Simulation summary

| crystal | symmetry | theory | unit-cell parameter a [Å] | b-axis length [Å] | lattice constant c [Å] | density ρ [g/cm^3] | average nearest-neighbor distance ⟨dNN⟩ [Å] | minimum first-shell distance around S [Å] | experiment |
|---|---|---|---|---|---|---|---|---|---|
| Bi2O2S | Pnnm, no. 58 | HSE06 hybrid DFT | 3.914 | 11.93 | 3.833 | 8.945 | 2.350 | 2.983 | a = 3.874 Å (X-ray diffraction, on the paper's own axes) |